Computed values

Crystal, Space group, Case, experimental value, Method, Remark, Volume [Å³/atom]
Co5Cu, "Cmmm, no. 65", (100)-plane biaxial strain: +1.5%, -, MACE-MPA-0 (machine-learned potential), -, 11.2
BiSnCu2Au2, "Cmmm, no. 65", -, -, DFT (PBEsol), -, 18.7
BiCdP, "C2, no. 5", -, -, BEEF-vdW, -, 29.8
Al3In2N3P2, "R3m, no. 160", "ε_[0001] = -3%, uniaxial", -, r2SCAN meta-GGA, -, 15.7
CdZnTe2, P-4m2, +3% uniaxial strain along [110], -, DFT (PBEsol), -, 31.2
TaWV2S8, Pmm2, no spin, -, r2SCAN+D3(BJ), -, 18.0
NbCuO3, "P21/c, no. 14", (001)-plane biaxial strain: -1%, unstrained NbCuO3 (C2/m): volume = 13.54 Å³/atom (diffraction), r2SCAN meta-GGA, -, 11.0
Ge4SPoTe2, "Fmm2, no. 42", (001)-plane biaxial strain: +0.8%, -, PET-MAD-S 1.6 (machine-learned potential), -, 27.5
CuCaF6, "R-3, no. 148", -, -, DFT (PBEsol), -, 12.9
Pt2La2O7, "Fd-3m, no. 227", -, -, HSE06 hybrid DFT, -, 13.1
HgMg2S2Te, P3m1, -, -, DFT-LDA, -, 26.1
Al4PbBaS8, "P422, no. 89", (100)-plane biaxial strain: -3%, -, MACE-MPA-0 (machine-learned potential), -, 24.1
NaHS, "Cmme, no. 67", -, -, rev-vdW-DF2, doubtful: it relaxed to a cell whose proportions differ from the given one's by over 8%, 19.0
Ca3Mg, Cmcm, -, -, PET-OMat-S (machine-learned potential), -, 37.4
PdSrSe, "I41md, no. 109", -, -, DFT (PBEsol), -, 23.0
CoHfC2, "P4/nmm, no. 129", -, -, SOGGA, -, 9.6